First-principles data

Calculations on MnIr3 (space group Pm-3m) with r2SCAN yield a shear modulus of 163 GPa and a Young's modulus of 411 GPa. With r2SCAN, we obtain for Y5ZrN6 (space group C2/m) a bulk modulus of 185 GPa. Calculations on hexagonal Laves phase MgIr2 with revTPSS yield a density of 14.11 g/cm³ and a states at Fermi level of 0.75 per eV per atom. When Ca3(PO4)2 (β, R3c) is measured, the formation enthalpy is -4120.8 kJ/mol (single crystal, 298 K). Calculations on tricalcium orthophosphate (space group R-3m) with r2SCAN yield a formation energy of -3.12 eV/atom. With HSE06, we obtain for AgIn2AsTe2 (space group I-4m2) a calculated band gap of 0.52 eV. Calculations on the (310) Gd2CdSe4 surface (space group Fd-3m) with r2SCAN yield a surface energy of 0.60 J/m2. With the RPA on two polymorphs (on r2SCAN's orbitals), we obtain for C16 copper dialuminide an energy above the other structure by the RPA of 31 meV per atom. With PBEsol, we obtain for HfZrC (space group Imma) a density of 9.45 g/cm³, an energy above competing phases of 6 meV/atom and a states at Fermi level of 0.29 per eV per atom. With diffusion Monte Carlo on cohesion (with LDA's fixed nodes, against r2SCAN+rVV10), we obtain for (HPOI3)(AsF6) (space group Pnma) a correction by diffusion Monte Carlo to the cohesive energy of -0.11 eV per atom. Calculations on W2Cr (space group Cmcm) with r2SCAN yield a density of 16.04 g/cm³, an energy above competing phases of 144 meV/atom, a cohesive energy of 6.33 eV/atom and a states at Fermi level of 0.44 per eV per atom. With r2SCAN+U, we obtain for NaMnIO6 (space group P312) a shear modulus of 39 GPa and a Young's modulus of 98 GPa. Calculations on Zr2CuGe4 (space group Amm2) with r2SCAN yield a density of 7.26 g/cm³, an energy above competing phases of 227 meV/atom, a cohesive energy of 4.73 eV/atom and a states at Fermi level of 0.42 per eV per atom. Calculations on the (100) surface of Cu4Te3S (space group Pmn21) with r2SCAN+rVV10 (remark: perhaps lowered by a distortion) yield a surface energy of 0.47 J/m2. Calculations on α-Al4SiC4 with r2SCAN yield a formation energy of -0.19 eV/atom. With r2SCAN, we obtain for ZrFe4As2 (space group Pnnm) a bulk modulus of 142 GPa. With G₀W₀@HSE06 with spin-orbit coupling, we obtain for Bi4SeS2 (space group R-3m) a margin of the class by G0W0 of 0.25 eV. Calculations on Fe6Ga2Al (space group C2/m) (double counting: fixed, bands: r2scan, kelvin: 600) with r2SCAN+DMFT at 600 K with a fixed double counting yield a magnetic ions' share of the states at the poorer edge of the gap by DMFT, taken as 0 if there is no gap or a wide band sets it of 0.00 % and a mean lasting moment of the Fe atoms by DMFT of 1.63 μB. Experiment gives BiSeI (Pnma) a formation enthalpy of -102.4 kJ/mol (powder, 298 K, EMF with an ionic-liquid electrolyte). With the RPA on formation and cohesion (on r2SCAN's orbitals), we obtain for bismuth selenide iodide (space group Pnma) a cohesive energy by the RPA of 2.49 eV per atom and a formation energy by the RPA of -0.466 eV per atom. Calculations on Nb4O5 (space group P42/nmc) with r2SCAN yield a calculated least direct gap of 0.39 eV and a calculated band gap with spin-orbit coupling of 0.30 eV. With the RPA on formation and cohesion (on r2SCAN's orbitals), we obtain for Ca2IrGe2 (space group C2/m) a cohesive energy by the RPA of 4.27 eV per atom and a formation energy by the RPA of -0.648 eV per atom. With r2SCAN+U, we obtain for MnVO4 (space group Imma) a bulk modulus of 129 GPa. Calculations on the (110) surface of Co3Ga2 (space group P4/mmm) with r2SCAN yield a surface energy of 1.63 J/m2. With r2SCAN+U fit to orders, we obtain for Mg3NiO4 (space group Pm-3m) (transition: Néel) a mean-field Néel temperature by the fit to orders of 496 K, a Curie-Weiss temperature by the fit to orders of -573 K, a magnon bandwidth by the fit to orders of 126 meV and a magnon speed by the fit to orders of 46.4 km/s. Calculations on In2SnTe (space group I-42d) with r2SCAN+rVV10 yield a bulk modulus of 39 GPa. Calculations on C14 TiZn2 (space group P63/mmc) with r2SCAN yield a magnetic moment of 0.46 μB/atom. Calculations on Fe2CuGe2 (space group Pmma) with r2SCAN yield a gain of a spin spiral over the lowest collinear order of 0.0 meV per magnetic atom, a twist of the spin spiral of 0 ° per nm, an angle from collinear of the spiral's nearest spins that turn of 0.00 ° and a share of a twist's cost that competing couplings take away of 5 %. Calculations on CoRh2 (space group Cm) with r2SCAN yield a largest atomic moment of 2.25 μB, a magnetisation of 0.98 T, a size of the spin polarisation at Fermi level of 8 % and a lead of parallel spins over the best other order of 35 meV per magnetic atom. With PBEsol, we obtain for CaMn4Al8 (space group I4/mmm) a shear modulus of 84 GPa and a Young's modulus of 198 GPa. Calculations on AgCdVO4 (space group Cmcm) with derived from the RPA on formation and cohesion (on r2SCAN's orbitals) yield a formation energy per O atom by the RPA of -2.88 eV. With r2SCAN, we obtain for the (210) Sc2Pt surface (space group Pnma) a work function of 3.73 eV. Calculations on Rb2HgSnSe4 (space group I-42m) with HSE06 yield a calculated least direct gap of 2.41 eV and a calculated band gap with spin-orbit coupling of 2.28 eV. Experimentally, AlBO3 (R-3c) has a bulk modulus of 207.2 GPa (synchrotron powder XRD in a diamond anvil cell at room temperature) and a volume of 7.91 Å³/atom (diffraction). With AFQMC on the volume (with the RPA's size correction), we obtain for calcite-type aluminium orthoborate (space group R-3c) a bulk modulus by AFQMC of 217 GPa, a volume by AFQMC of 7.94 Å³ per atom and a correction by AFQMC to the volume of 0.4 %.